Computed values

delta-niobium nitride; the RPA on formation and cohesion (on r2SCAN's orbitals); RPA cohesive energy: 6.92 eV atom⁻¹; formation energy E_f at the RPA level: -1.05 eV atom⁻¹; vs lab value: cohesive energy = 7.49 eV per atom (NaCl type); NbN (phase not stated): formation enthalpy = -59 kcal/mol (298 K)
I1 Lu3 O4 in Cmcm, No. 63; DFT (PBE); average volume per atom: 17.1 Å³ per atom
Ca2 Fe3 O12 Sb2 in C2/m, No. 12; r2SCAN+U; E_f: -2.01 eV atom⁻¹
Co4 Ni1 in P4/mmm, No. 123; DFT (r2SCAN); mass density: 8.99 g cm⁻³; signed distance to the hull of all other phases (positive above): 54 meV/atom; E_coh: 4.68 eV atom⁻¹; electronic DOS g(EF): 0.90 per eV per atom
Au1 O6 Rb1 Te1 in Imma, No. 74; DFT (r2SCAN); E_f: -0.80 eV atom⁻¹
Al1 Co1 Si1 in Pnma, No. 62; DFT (r2SCAN); calculated VBM–CBM gap: 0.00 eV
Br1 La1 Ne1 O1 in P4/nmm, No. 129; hybrid DFT (HSE06); calculated minimum direct energy gap: 5.65 eV
Ac1 Cl1 S1 in R-3m, No. 166; DFT (r2SCAN); average volume per atom: 29.6 Å³ per atom
Ba2Mn3FeGe4 in P42/nnm; DFT (r2SCAN); mass density: 5.93 g cm⁻³; signed distance to the hull of all other phases (positive above): 50 meV/atom; E_coh: 3.81 eV atom⁻¹; electronic DOS g(EF): 0.30 per eV per atom
Al3 Cr1 O6 in C2/m, No. 12; r2SCAN+U; mass density: 3.99 g cm⁻³; signed distance to the hull of all other phases (positive above): 117 meV/atom
iron(II) oxide in P21/c, No. 14; r2SCAN+U; highest magnetic moment on any atom: 3.41 μ_B; spontaneous magnetization: 0.00 T; vs lab value: FeO (Fm-3m): ordered moment = 4.03 μB (for Fe, for the composition Fe₀.₉₉O, at 8 K, by neutron diffraction, on a powder)
Zr2FeNiSi2 in P-62m; DFT (r2SCAN); E_f: -0.75 eV atom⁻¹